Calculated properties

crystal & space group & system & functional & remark & result & experimental value \\
\hline
Sr$_2$Cu$_3$O$_4$Cl$_2$ & #139 & - & r²SCAN & - & computed band gap E$_g$ 0.00 eV & - \\
PbSi$_5$N$_8$ & #6 & - & RPBE & doubtful & harmonic average of the effective mass of holes over crystal directions 1.957 m₀ & - \\
ordered In$_{0.25}$Al$_{0.75}$As$_{0.5}$P$_{0.5}$ & #5 & - & PBEsol & - & a-axis length 12.63 Å; b-axis length 5.669 Å; c 5.670 Å; calculated density 3.722 g cm⁻³; average nearest-neighbor distance 2.412 Å; angle between the a and c axes of the conventional cell 116.5 ° & - \\
ordered W$_{0.75}$Mo$_{0.25}$Se$_2$ & #44 & (010) plane strained biaxially by +1.6% & GFN1-xTB (tight binding) & - & energy difference ΔE with respect to the unstrained lattice 5.626 meV/atom; avg. in-plane stress (+ = tension) 2.879 GPa & - \\
Ti$_3$SiO$_8$ & #10 & - & LAK & - & harmonic average of the effective mass of holes over crystal directions 1.962 m₀ & - \\
cesium hexafluorotitanate (Cs$_2$TiF$_6$) & #164 & uniaxial strain ε = +1.2% along [1$\bar{1}$00] & LDA & - & atomic volume 16.8 Å^3/atom & unstrained Cs2TiF6 (P-3m1): volume = 18.59 Å³/atom (295 K, diffraction) \\
ordered W$_{0.5}$Mo$_{0.5}$Te$_2$ & - & 2D sheet & HSE06@PBE & - & E$_{vac}$ − E$_{CBM}$ 3.32 eV & - \\
WTi$_3$Si$_2$Ge$_2$ & #6 & - & WC & - & electronic density of states near the Fermi level (within about 0.2 eV) 0.524 states/eV per atom & - \\
ReLi$_2$Cl$_6$ & #148 & - & PBEsol & not the ground state & harmonic average of the effective mass of holes over crystal directions 2.018 m₀; maximum site-projected spin moment 2.450 μB & - \\
GaSbSeTe$_2$ & - & 2D sheet & vdW-DF & - & computed smallest valence-to-conduction band gap at the same k-point 0.848 eV & - \\
La$_3$Tl & #221 & (001) plane strained biaxially by +0.5% & LDA+SOC & - & electronic density of states near the Fermi level (within about 0.2 eV) 1.364 states/eV per atom & - \\
Zn2Cd3S4Te & I-4m2 & - & HSE06 & - & computed band gap E$_g$ 1.39 eV & - \\
otavite (CdCO3) & R-3c & - & PBE+D3 & - & atomic volume 11.8 Å^3/atom & volume = 11.39 Å³/atom (diffraction) \\
Au2In & I4/mmm & - & PBEsol+D3(BJ) & - & electronic density of states near the Fermi level (within about 0.2 eV) 0.290 states/eV per atom & - \\
wurtzite cadmium telluride & - & (0001) plane strained biaxially by -0.8% & WC & - & lowest optical-branch frequency at the BZ center (negative for an imaginary mode) 24.84 cm⁻¹ & - \\
wurtzite gallium nitride & - & - & PBE & - & K$_0$ 170 GPa & bulk modulus = 210 GPa (hexagonal, Voigt average of measured single-crystal stiffnesses) \\
HfZr$_2$NbN$_4$ & #160 & uniaxial strain ε = +1.5% along [0001] & r²SCAN & - & electronic density of states near the Fermi level (within about 0.2 eV) 0.354 states/eV per atom; energy difference ΔE with respect to the unstrained lattice 2.451 meV/atom; uniaxial normal stress (compression negative) 4.543 GPa & - \\
Mg$_2$TiGeO$_6$ & #146 & - & PBE & - & electron band mass 1.40 m₀ & - \\
NaLiPNbS$_6$ & #146 & - & PBE & - & formation energy per atom -0.64 eV atom⁻¹ & - \\
CdZnS2 & R3m & -1% biaxial strain in the (10-10) plane & PBEsol & - & c 19.36 Å; calculated density 4.626 g cm⁻³; average nearest-neighbor distance 2.362 Å; d$_{min}$(S–first shell) 2.301 Å; distance from sulfur to the furthest atom in its first coordination sphere 2.501 Å; ε$_{zz}$ (z normal to the (10$\bar{1}$0) plane) 1.040 % & - \\
ordered GeS$_{0.25}$Se$_{0.75}$ & #6 & - & rSCAN & - & computed smallest valence-to-conduction band gap at the same k-point 0.979 eV & - \\
Ru$_7$Co & #38 & - & PBEsol & - & distance from ruthenium to the furthest atom in its first coordination sphere 2.702 Å & - \\
PbSiN$_2$ & #156 & (0001) plane strained biaxially by -0.5% & r2SCAN+rVV10 & doubtful & electron band mass 0.59 m₀ & - \\
Tl4AsF & R-3m & +3% uniaxial strain along [11-20] & PBEsol & - & atomic volume 25.5 Å^3/atom & - \\
K2NaAsCl6 & Fm-3m & - & PBE+rVV10L & - & electron band mass 0.53 m₀ & - \\
aluminum tantalate (AlTaO$_4$) & #36 & uniaxial strain ε = +3% along [001] & LDA & - & electron band mass 2.22 m₀ & - \\
VReSe$_4$ & #187 & at the lattice parameters of MoReSe$_4$ & PBE+D3(BJ) & - & electronic density of states near the Fermi level (within about 0.2 eV) 0.804 states/eV per atom; spin polarization near E$_F$ -6.82 %; maximum site-projected spin moment 0.631 μB & - \\
SnBiSbSe4 & R3m & - & WC & doubtful: it includes the strain energy of another functional's geometry & formation energy per atom -0.16 eV atom⁻¹ & - \\
B$_2$NP & #38 & - & PET-OMat-S+D3(BJ) (machine-learned potential) & - & atomic volume 12.1 Å^3/atom & - \\
Y$_3$In$_5$N$_8$ & #35 & (001) plane strained biaxially by -1.2% & LDA & - & energy difference ΔE with respect to the unstrained lattice 4.740 meV/atom; avg. in-plane stress (+ = tension) -4.674 GPa & - \\
potassium niobate (KNbO$_3$) & #12 & - & PBEsol & - & atomic volume 15.6 Å^3/atom & KNbO3 (P4mm): volume = 12.98 Å³/atom (diffraction) \\
Ti3Co3Ge2Si & P-6 & -0.75% biaxial strain in the (10-10) plane & MACE-MPA-0 (machine-learned potential) & - & atomic volume 13.5 Å^3/atom & - \\